DFT results

formula; space group; case; theory; volume per atom [A^3/atom]; lab value
Li9Fe5O14; P1; -; r2SCAN+U; 10.7; -
Y2MgAl3; R-3m; -; DFT-PBEsol; 20.9; -
ScNiBe2; Cmcm; -; DFT-PBE; 12.7; -
Li4AlSbO6; C2; -; DFT-r2SCAN; 8.9; -
Na2V3O7; P-3; -; r2SCAN+U; 13.5; Na2V3O7 (P31c): volume 13.60 Å³/atom (diffraction)
NdAsTe; I4/mmm; -; DFT-PBE; 27.2; -
LiAg3O2; Ibam; -; DFT-PBE; 14.5; volume 14.10 Å³/atom (diffraction)
Cs3K4Pb8; R-3m; -; DFT-r2SCAN; 45.4; -
CsCu3Se2; R-3m; -; DFT-r2SCAN; 30.3; -
WICl; P-1; no spin; r2SCAN+rVV10; 27.4; -
SnSiO4; I41/amd; -; DFT-PBE; 11.0; -
ZrFe4Si2; Pnnm; -; DFT-r2SCAN; 13.4; -
TbCl2F; C2/c; -; DFT-r2SCAN; 20.7; -
C2N2S; Cmcm; -; r2SCAN+D4; 19.0; C2N2S (Pbca): volume 18.88 Å³/atom (diffraction)
Rb2TiSi3O9; P63/m; -; DFT-r2SCAN; 13.8; volume 13.65 Å³/atom (diffraction)
CaSiF6; R-3; -; r2SCAN0; 13.9; -